Crystal, Space group, System, Theory, Remark, Result, expt.
Rb2Mn5As4, Cmcm, -, PBE, -, largest local spin magnetic moment μ_spin 3.830 μB, -
Ge2BiSb3S8, C222, -, PET-MAD-S 1.6 (machine-learned potential), -, softest optical mode frequency at q = 0 (negative if unstable) -198.1 cm-1, -
Ga4SeS3, P3m1, -, PBE+D3(BJ), -, calculated electronic band gap 1.39 eV, -
InBPSb, Pmm2, -, PET-OMAD-S (machine-learned potential), -, atomic volume 21.2 Å3/atom, -
YSc2N3, Immm, at 4 gigapascals, PBE, -, distance from yttrium to the furthest atom in its first coordination sphere 2.372 Å; ΔV/V0 -2.095 %, -
m-HfO2, -, +3% biaxial strain parallel to (001), PBEsol, -, length of lattice vector a 5.252 Å; length of lattice vector b 5.330 Å; c lattice constant 5.154 Å; volumetric mass density 9.863 g/cc; avg. NN distance rNN 2.112 Å; shortest bond length from Hf to its first coordination sphere 2.082 Å, "HfO2 (P21/c): a = 5.117, b = 5.175, c = 5.291 Å (on the paper's own axes); unstrained HfO2 (monoclinic, P21/c): density = 10050 kg/m³"
CoCuAl4, I422, -, LDA, doubtful, mean density of states in a window of roughly ±0.2 eV centred on EF 0.419 states/eV per atom, -
PtPd2NiSi4, Pm, -, PBE, -, shortest bond length from Pt to its first coordination sphere 2.464 Å; distance from platinum to the furthest atom in its first coordination sphere 2.914 Å, -
Na3NbO8, I-42m, -, PBE0@PBE, -, calculated electronic band gap 5.84 eV, -
Y3In2Al2GaN8, Cm, +2.4% axial strain in the [100] direction, PBE0+D3(BJ), -, calculated minimum direct band gap 3.162 eV, -
W2Mo3, Fmmm, -, PBEsol, -, calculated electronic band gap 0.00 eV, -
Cd3Hg2Te5, I-4m2, -, PBEsol, -, length of lattice vector a 4.613 Å; c lattice constant 32.34 Å; volumetric mass density 6.645 g/cc; avg. NN distance rNN 2.815 Å, -
La3Sn, Pm-3m, -, PBEsol, -, mean density of states in a window of roughly ±0.2 eV centred on EF 1.341 states/eV per atom; average band velocity magnitude at EF 3.292 10⁵ m/s, -
WSiC2, P63mc, +3% uniaxial strain along [11-20], optB88-vdW, -, mean density of states in a window of roughly ±0.2 eV centred on EF 0.341 states/eV per atom, -
KLiH2S2, P-4m2, at 8 gigapascals, PBEsol, -, atomic volume 14.4 Å3/atom, -
WTe2, -, "isolated sheet, uniaxial strain εyy = -1.6%, y in-plane and ⊥ shortest lattice vector", Stillinger-Weber (force field), -, "strain energy Es 2.500 meV atom⁻¹; σ2D (uniaxial, tensile positive) -1.362 N/m", -